Computed values

Within DFT-PBEsol, tetragonal YCu₂GeP [I4mm, #107] (remark: doubtful: the cell is unstable against strain in DFT) is found to have a C11 of 200.1 GPa, a C12 of 56.83 GPa, a C13 of 94.17 GPa, a C33 of 155.4 GPa and a C44 of -83.00 GPa. Within evGW@r2SCAN, tetragonal LaNbO₄ (lanthanum niobium oxide) [I4₁/a, #88] is found to have a theoretical E_g of 7.03 eV. When LaNbO4 (C2/c) is measured, the optical gap is 4.35 eV (from a fit that allows for excitons, at an unstated temperature, by diffuse reflectance, on a powder). Ba3BeN2Se [P4/mmm] was studied in hybrid DFT (HSE06), where its lowest q = 0 optical phonon frequency ν_opt (minus sign if imaginary) equals -124.0 cm⁻¹. tetragonal Ir-Pd compound IrPd [P4/mmm, #123] was studied in r2SCAN+SOC, where its average DOS within approximately ±0.2 eV of the Fermi level equals 1.036 states/eV per atom. Within GLLB-SC, monoclinic ordered Hg₀.₂₅Zn₀.₇₅S₀.₅Se₀.₅ [Pm, #6] is found to have a CBM effective mass of 0.13 m_0. tetragonal ordered In₀.₇₅Ga₀.₂₅Sb [I4̄2m, #121] was studied in PBE0-1/3, where its theoretical minimum direct band gap equals 1.434 eV. Within DFT (r2SCAN), tetragonal BaRh₂GaAs (barium rhodium gallium arsenide) [I4mm, #107] (+0.5% equibiaxial strain in (100)) (remark: without LO-TO splitting) is found to have a highest-frequency Γ mode without LO–TO splitting of 261 cm⁻¹. rhombohedral SrHfO₃ (strontium hafnium oxide) [R3c, #161] (lattice fixed to that of SrTiO₃) was studied in DFT-PBEsol, where its lowest q = 0 optical phonon frequency ν_opt (minus sign if imaginary) equals -98.82 cm⁻¹, its orientationally averaged electronic relative permittivity ε_r,∞ equals 4.545, its n_avg (long-wavelength limit, mean over directions) equals 2.132 and its birefringence Δn (n_e − n_o) equals -0.040. Sr2Ga2Si2PN5 [P1] was studied in vdW-DF2, where its CBM effective mass equals 0.42 m_0. Within hybrid DFT (HSE06), trigonal Co-Ni-Pt compound Co₅NiPt₃ [P31m, #157] is found to have a magnetic moment per atom of 1.32 μB/atom. Within mBJ, tetragonal ZnHfN₂ (zinc hafnium nitride) [I4₁/amd, #141] is found to have a hole effective mass m_h* harmonically averaged over directions of 0.643 m_0. cubic Ti-Mn-Ga compound TiMn₂Ga [Fm3̄m, #225] (+2.4% equibiaxial strain in (001)) was studied in r2SCAN+rVV10 (remark: doubtful), where its average volume per atom equals 14.4 Å^3/atom.